Calculated properties

Crystal & Space group & System & Theory & Result & experiment \\
\hline
AuNbCGe & R3m, No. 160 & - & DFT-PBE & volumetric mass density 8.671 g/cm³; ⟨d$_{NN}$⟩ 2.214 Å; lattice parameter a 3.414 Å; lattice constant c 21.32 Å; mean radius of the first coordination shell around the gold site 2.154 Å & - \\
Cr$_{4}$CN$_{3}$ & Cmmm, No. 65 & - & DFT-PBEsol & volumetric mass density 6.552 g/cm³; ⟨d$_{NN}$⟩ 2.004 Å; lattice parameter a 5.735 Å; unit-cell parameter b 8.094 Å; lattice constant c 2.861 Å; mean distance between the chromium site and the 6 closest atoms 2.025 Å & - \\
TaZr$_{2}$C$_{2}$N & P3m1, No. 156 & - & DFT-PBEsol & volumetric mass density 9.355 g/cm³; ⟨d$_{NN}$⟩ 2.250 Å; lattice parameter a 3.230 Å; lattice constant c 7.885 Å; mean distance between the tantalum site and the 6 closest atoms 2.226 Å & - \\
TiTa & P4/mmm, No. 123 & - & DFT-PBE & volumetric mass density 10.61 g/cm³; ⟨d$_{NN}$⟩ 2.799 Å; lattice parameter a 2.799 Å; lattice constant c 4.572 Å; mean distance between the titanium site and the 12 closest atoms 2.949 Å & - \\
Y$_{3}$Al$_{5}$N$_{8}$ & Cm, No. 8 & - & DFT-PBEsol & volumetric mass density 4.127 g/cm³; ⟨d$_{NN}$⟩ 1.955 Å; lattice parameter a 21.51 Å; unit-cell parameter b 3.340 Å; lattice constant c 5.965 Å; lattice parameter β (conventional cell) 105.3 degrees & - \\
ordered In$_{0.5}$Ga$_{0.5}$P$_{0.5}$Sb$_{0.5}$ & Pmm2, No. 25 & - & DFT-PBEsol & volumetric mass density 5.216 g/cm³; ⟨d$_{NN}$⟩ 2.519 Å; lattice parameter a 4.186 Å; unit-cell parameter b 4.251 Å; lattice constant c 6.034 Å; mean distance between the phosphorus site and the 4 closest atoms 2.507 Å & - \\
MgCdGa & I$\bar{4}$m2, No. 119 & - & DFT-PBEsol & volumetric mass density 5.021 g/cm³; ⟨d$_{NN}$⟩ 2.823 Å & - \\
wurtzite BP & - & - & DFT-PBEsol & volumetric mass density 3.004 g/cm³; ⟨d$_{NN}$⟩ 1.952 Å; lattice parameter a 3.180 Å; lattice constant c 5.275 Å; shortest interatomic distance involving B 1.952 Å & BP (sphalerite, F-43m): density 2.9 g/cm³ (low-temperature form) \\
Sc$_{2}$AlN$_{3}$ & I4/mmm, No. 139 & - & DFT-PBE & volumetric mass density 4.122 g/cm³; ⟨d$_{NN}$⟩ 2.102 Å; lattice parameter a 3.129 Å; lattice constant c 13.07 Å; mean distance between the aluminum site and the 6 closest atoms 2.169 Å & - \\
ordered In$_{0.25}$Ga$_{0.75}$S & P3m1, No. 156 & - & PBE+D3(BJ) & volumetric mass density 4.132 g/cm³; ⟨d$_{NN}$⟩ 2.401 Å; lattice parameter a 3.668 Å; lattice constant c 15.60 Å; mean distance between the sulfur site and the 3 closest atoms 2.401 Å & - \\
BaMgC$_{2}$O$_{6}$ & R$\bar{3}$c, No. 167 & - & DFT-PBE & volumetric mass density 3.689 g/cm³; ⟨d$_{NN}$⟩ 1.525 Å; lattice parameter a 5.056 Å; lattice constant c 34.37 Å; shortest interatomic distance involving Mg 2.091 Å & a = 5.021, c = 33.581 Å (single crystal, 293 K, single-crystal X-ray diffraction); BaMgC2O6 (norsethite): density 3.84 g/cm³ (calculated from X-ray cell) \\
RbAgO & I4/mmm, No. 139 & - & DFT-PBEsol & volumetric mass density 4.859 g/cm³; ⟨d$_{NN}$⟩ 2.291 Å; lattice parameter a 9.952 Å; lattice constant c 5.778 Å; mean distance between the rubidium site and the 4 closest atoms 2.852 Å & a = 10.025, c = 5.67 Å (diffraction) \\
TaNbSe$_{5}$ & Pmm2, No. 25 & - & DFT-PBE & volumetric mass density 5.958 g/cm³; ⟨d$_{NN}$⟩ 2.480 Å; lattice parameter a 4.928 Å; unit-cell parameter b 9.432 Å; lattice constant c 8.020 Å; mean radius of the first coordination shell around the selenium site 2.564 Å & - \\
Cs4SnPCl3 & P-6m2 & - & DFT-PBE & volumetric mass density 3.010 g/cm³; ⟨d$_{NN}$⟩ 3.322 Å; lattice parameter a 10.21 Å; lattice constant c 4.809 Å; mean distance between the chlorine site and the 6 closest atoms 3.687 Å & - \\
HfGeSiN$_{4}$ & I2$_{1}$2$_{1}$2$_{1}$, No. 24 & - & DFT-PBEsol & volumetric mass density 7.235 g/cm³; ⟨d$_{NN}$⟩ 1.809 Å; lattice parameter a 6.001 Å; unit-cell parameter b 6.965 Å; lattice constant c 7.363 Å; mean distance between the hafnium site and the 4 closest atoms 2.102 Å & - \\
CdCu2O3 & I-4m2 & - & DFT-PBE & volumetric mass density 6.236 g/cm³; ⟨d$_{NN}$⟩ 2.029 Å; lattice parameter a 3.656 Å; lattice constant c 11.45 Å; mean distance between the copper site and the 4 closest atoms 1.990 Å & - \\
vacancy-ordered double perovskite K2PtBr6 & Fm-3m & +1.5% biaxial strain in the (001) plane & DFT (LDA) & volumetric mass density 4.964 g/cm³; ⟨d$_{NN}$⟩ 2.693 Å; smallest first-neighbour distance of bromine 2.453 Å; longest Br bond length in the first coordination shell 2.456 Å; out-of-plane strain ε$_{⊥}$ for the (001) orientation -1.926 % & unstrained K2PtBr6 (Fm-3m): density 4.66 g/cm³ (297 K) \\
Sn$_{3}$MoSe$_{4}$Te$_{4}$ & P3m1, No. 156 & - & rev-vdW-DF2 & volumetric mass density 6.587 g/cm³; ⟨d$_{NN}$⟩ 2.835 Å; lattice parameter a 3.708 Å; lattice constant c 27.06 Å; mean distance between the tin site and the 6 closest atoms 2.988 Å & - \\
Ga$_{5}$Al$_{3}$N$_{3}$As$_{5}$ & P3m1, No. 156 & - & DFT (LDA) & volumetric mass density 4.999 g/cm³; ⟨d$_{NN}$⟩ 2.149 Å; lattice parameter a 3.667 Å; lattice constant c 24.13 Å; mean distance between the nitrogen site and the 4 closest atoms 2.096 Å & - \\
wurtzite Si$_{0.5}$Ge$_{0.5}$ & - & - & DFT (r2SCAN) & volumetric mass density 3.929 g/cm³; ⟨d$_{NN}$⟩ 2.396 Å; lattice parameter a 3.903 Å; lattice constant c 6.453 Å; mean distance between the silicon site and the 4 closest atoms 2.400 Å & - \\
PbCd$_{3}$Se$_{4}$ & R3m, No. 160 & - & DFT-PBEsol & volumetric mass density 5.849 g/cm³; ⟨d$_{NN}$⟩ 2.672 Å; lattice parameter a 4.335 Å; lattice constant c 45.03 Å; mean radius of the first coordination shell around the selenium site 2.691 Å & - \\
Cs$_{4}$CrPtF$_{12}$ & R$\bar{3}$m, No. 166 & - & DFT-PBE & volumetric mass density 4.251 g/cm³; ⟨d$_{NN}$⟩ 2.212 Å; lattice parameter a 6.526 Å; lattice constant c 31.98 Å; mean distance between the cesium site and the 12 closest atoms 3.288 Å & - \\
WSi$_{3}$O$_{8}$ & Pmm2, No. 25 & - & DFT-PBE & volumetric mass density 6.147 g/cm³; ⟨d$_{NN}$⟩ 1.810 Å; lattice parameter a 6.069 Å; unit-cell parameter b 6.149 Å; lattice constant c 5.735 Å; mean distance between the tungsten site and the 6 closest atoms 1.983 Å & - \\
Cu2S & Pn-3m & - & DFT (LDA) & volumetric mass density 4.701 g/cm³; ⟨d$_{NN}$⟩ 2.090 Å; lattice parameter a 4.826 Å; mean distance between the sulfur site and the 4 closest atoms 2.090 Å & Cu2S (chalcocite, monoclinic, P21/c): density 5.7 g/cm³ \\
Ta$_{2}$PbS$_{6}$ & C2/m, No. 12 & - & PBE+D3(BJ) & volumetric mass density 7.083 g/cm³; ⟨d$_{NN}$⟩ 2.521 Å; lattice parameter a 11.01 Å; unit-cell parameter b 3.223 Å; lattice constant c 10.30 Å; lattice parameter β (conventional cell) 102.5 degrees & - \\
VGeSi & I4mm, No. 107 & - & DFT-PBE & volumetric mass density 6.038 g/cm³; ⟨d$_{NN}$⟩ 2.608 Å; lattice parameter a 3.218 Å; lattice constant c 8.055 Å; mean distance between the vanadium site and the 10 closest atoms 2.644 Å & - \\
AgO$_{2}$ & Cmcm, No. 63 & - & PBE+D3(BJ) & volumetric mass density 6.450 g/cm³; ⟨d$_{NN}$⟩ 2.039 Å; lattice parameter a 3.080 Å; unit-cell parameter b 10.29 Å; lattice constant c 4.546 Å; mean distance between the silver site and the 4 closest atoms 2.040 Å & - \\
NaTl & Fd$\bar{3}$m, No. 227 & - & DFT-PBE & volumetric mass density 6.663 g/cm³; ⟨d$_{NN}$⟩ 3.326 Å; lattice parameter a 7.682 Å; mean distance between the thallium site and the 8 closest atoms 3.326 Å & a = 7.42 Å (NaTl type, measured at 300 K, corrected to 10 K for thermal expansion) \\
SbBN$_{2}$ & P$\bar{6}$m2, No. 187 & - & rev-vdW-DF2 & volumetric mass density 4.255 g/cm³; ⟨d$_{NN}$⟩ 1.925 Å; lattice parameter a 3.334 Å; lattice constant c 6.510 Å; mean distance between the antimony site and the 3 closest atoms 1.925 Å & - \\
WN2 & Fd-3m & +1.5% uniaxial strain along [001] & DFT-PBE & volumetric mass density 4.453 g/cm³; ⟨d$_{NN}$⟩ 1.858 Å; smallest first-neighbour distance of tungsten 1.858 Å; longest W bond length in the first coordination shell 1.858 Å; mean lateral strain ε$_{lat}$ -0.634 % & unstrained WN2 (phase not stated): density 7.7 g/cm³ (298 K) \\
LuPO$_{4}$ & P6$_{4}$22, No. 181 & - & DFT-PBEsol & volumetric mass density 5.483 g/cm³; ⟨d$_{NN}$⟩ 1.659 Å; lattice parameter a 6.763 Å; lattice constant c 6.191 Å; shortest interatomic distance involving Lu 2.251 Å & LuPO4 (I41/amd): density 6.5 g/cm³ (single crystal, Ce-activated) \\
PdPt3Ni4Si8 & Pm & - & DFT-PBEsol & volumetric mass density 8.929 g/cm³; ⟨d$_{NN}$⟩ 2.330 Å; lattice parameter a 7.880 Å; unit-cell parameter b 3.459 Å; lattice constant c 7.883 Å; lattice parameter β (conventional cell) 94.84 degrees & - \\